Computed values

YCuZn (C2/m, No. 12) / vdW-DF2 / average volume per atom: 20.7 Å³/atom
InGa2AlAs4 (I-4) / LDA / average volume per atom: 23.5 Å³/atom
Ru4S3OCl4 (P3m1) / BEEF-vdW (remark: doubtful: it relaxed to a cell whose proportions differ from the given one's by over 8%) / average volume per atom: 20.1 Å³/atom
Al4AsS3 (I4/mmm, No. 139), +3.6% uniaxial strain along [001] / CHGNet 0.3.0 (machine-learned potential) / average volume per atom: 19.0 Å³/atom
In8SnPb (C2/m, No. 12), -2.4% biaxial strain in the (010) plane / HSE06 / average volume per atom: 27.1 Å³/atom
GeP2 (Pa-3, No. 205) / LDA / average volume per atom: 17.1 Å³/atom
Pd2AgZn (Fm-3m, No. 225), at 12 GPa / PBEsol / average volume per atom: 13.8 Å³/atom
CaPdF6 (Fm-3m, No. 225) / PBEsol / average volume per atom: 17.6 Å³/atom; vs lab value: CaPdF6 (R-3): volume 14.18 Å³/atom (diffraction)
Au2B (P63/mmc, No. 194) / MS-B86bl / average volume per atom: 14.2 Å³/atom
MoIr3 (P63/mmc, No. 194), -0.75% biaxial strain in the (0001) plane / r²SCAN / average volume per atom: 14.2 Å³/atom; vs lab value: unstrained MoIr3 (P63/mmc): volume 14.29 Å³/atom (diffraction)
SrAlN (P4/nmm, No. 129) / MACE-MPA-0 (machine-learned potential) / average volume per atom: 18.8 Å³/atom
ZrTaGa4Al6 (I-42m, No. 121) / r²SCAN / average volume per atom: 17.4 Å³/atom
ordered In0.25Ga0.75P0.75As0.25 (R3m, No. 160), -1% biaxial strain in the (0001) plane / PBEsol / average volume per atom: 21.7 Å³/atom
dhcp Pd (P63/mmc, No. 194) / PBEsol / average volume per atom: 14.6 Å³/atom; vs lab value: Pd (Fm-3m): volume 14.71 Å³/atom (diffraction)
LaLuPS (R3m, No. 160) / rMS-RPBEl / average volume per atom: 23.4 Å³/atom
TlPF6 (R-3m, No. 166) / PET-OMat-S (machine-learned potential) / average volume per atom: 16.0 Å³/atom; vs lab value: TlPF6 (Pa-3): volume 15.64 Å³/atom (diffraction)